orthorhombic PbCaBa [Pnma, orthorhombic] / r2SCAN+rVV10 / volume: 38.2 A^3/atom
orthorhombic AlMg2AgS4 [Pmn2_1, orthorhombic] / r2SCAN+rVV10 / volume: 21.8 A^3/atom
Sc2HfTaN4 [P-6m2] / r²SCAN / volume: 11.1 A^3/atom
tetragonal RuTa8 [I4/mmm, tetragonal] / r2SCAN+rVV10 / volume: 17.3 A^3/atom
rhombohedral HfMgO3 [R3c, rhombohedral] / r2SCAN+rVV10 / volume: 11.3 A^3/atom
triclinic Ag4TeS5 [P-1, triclinic] / r2SCANh / volume: 25.4 A^3/atom
monoclinic Zr6N5 [C2/m, monoclinic] / r²SCAN / volume: 13.2 A^3/atom
tetragonal BeHg7Tl24Br40 [I-4m2, tetragonal] / HSEsol / volume: 31.5 A^3/atom
rhombohedral InTe7S16 [R-3m, rhombohedral] / HSE06+D3 / volume: 22.9 A^3/atom
tetragonal SnCd23Mg8Se32 [P-42m, tetragonal] / HSEsol / volume: 27.6 A^3/atom
cubic Ba4NaB3N6 [Im-3m, cubic] / r²SCAN / volume: 17.7 A^3/atom; vs experiment: volume 17.72 Å³/atom (diffraction)
orthorhombic AgPS [Pnma, orthorhombic] / r²SCAN / volume: 20.8 A^3/atom
monoclinic MoO2 [P21/c] / r²SCAN / volume: 10.9 A^3/atom; vs experiment: volume 10.83 Å³/atom (diffraction)
beta-CrAsO4 / r2SCAN+rVV10 / volume: 11.0 A^3/atom
BaVN2 [Cmce] / r²SCAN / volume: 16.5 A^3/atom
monoclinic IrHf15Ge16 [Cm, monoclinic] / GGA-PBEsol / volume: 17.8 A^3/atom
Fe64CoSi63 [Pm-3m] / r²SCAN / volume: 10.1 A^3/atom
tetragonal Zn3HgTe4 [I-42m, tetragonal] / r²SCAN / volume: 30.1 A^3/atom
orthorhombic AgLa2N [Cmcm, orthorhombic] / r²SCAN / volume: 22.8 A^3/atom
monoclinic Ag2TeO3 [P2_1/c, monoclinic] / HSE06+D3 / volume: 14.6 A^3/atom; vs experiment: volume 15.13 Å³/atom (diffraction)
tetragonal SnCdAg2Te4 [I-4, tetragonal], spin-paired calculation / HSE06+D3 / volume: 32.2 A^3/atom
tetragonal Zr3Sb [I-4, tetragonal] / r2SCAN+rVV10 / volume: 23.0 A^3/atom
tetragonal AlInCdS4 [I-4, tetragonal] / r2SCAN+rVV10 / volume: 24.2 A^3/atom
monoclinic Ba2O2F2 [C2/m, monoclinic] / HSE / volume: 18.1 A^3/atom